B19 TiPd in Pmma, #51 | PBEsol | lattice constant a 4.526 Å | lattice constant b 2.761 Å | lattice constant c 4.836 Å | density 8.479 g/cm³ | mean distance to the nearest neighbour 2.705 Å | mean distance from Pd to its 12 nearest neighbours 2.773 Å [lab value: a = 4.55 Å (powder, X-ray diffraction, on the paper's own axes)]